First-principles data

[HSE06+D3(BJ)] ScTe₃ (Cmcm), two-dimensional structure, 1-layer-thick film: work function Φ = 4.78 eV
[r²SCAN] tungsten diphosphide (C2/m): cell length a = 8.485 Å, unit-cell edge length b = 3.189 Å, unit-cell edge length c = 7.474 Å; vs measured: a = 8.49, b = 3.162, c = 7.456 Å (alpha, monoclinic OsGe2-type, single crystal, single-crystal X-ray diffraction, on the paper's own axes)
[HISS] ZrSb (Cmcm): theoretical bandgap = 0.00 eV
[HSE] Zr₂AgAl (P4/mmm), point defect Zr_{Ag}⁰, 32-atom supercell, elemental reference states (remark: doubtful: it includes the strain energy of another functional's geometry): ΔE_f = 0.91 eV
[r²SCAN] Pb3Sn2SSe4 (I4/mmm), (100) surface, 6.4 Å film: γ_surf = 0.52 J/m²
[GGA-PBEsol] potassium polonide (Fm3̄m), point defect Vac_{Po}⁰, 24-site supercell, μ_Po at the Po-rich limit: ΔE_f = 3.10 eV
[HSE] KNa2PO3S (Cm): theoretical widest DOS gap near the Fermi level E_F = 5.302 eV, theoretical HOMO-LUMO gap = 5.302 eV
[GGA-PBEsol] (0 1 0)-oriented Ga₂SSe₂ surface (Cm), thickness t = 7.5 Å: theoretical E_g^dir = 1.938 eV
[GGA-PBEsol] Y₂AuP₂O (C2/m), point defect S_{O}, 1 out of 6: substitution energy = 3.31 eV
[GGA-PBEsol] (101̄0)-oriented Pt₅Ni surface (P6̄2m), thickness t = 12.2 Å: γ_surf = 2.21 J/m²
[GGA-PBEsol] Ba₂YB₂O₆Cl (P2₁/m), point defect Sr_{Y}, 1 out of 4: substitution energy = 4.18 eV
[r²SCAN] HfCrAl4 (Pmma), (001) surface, 6.6 Å film: net magnetic moment μ = 0.50 μB/atom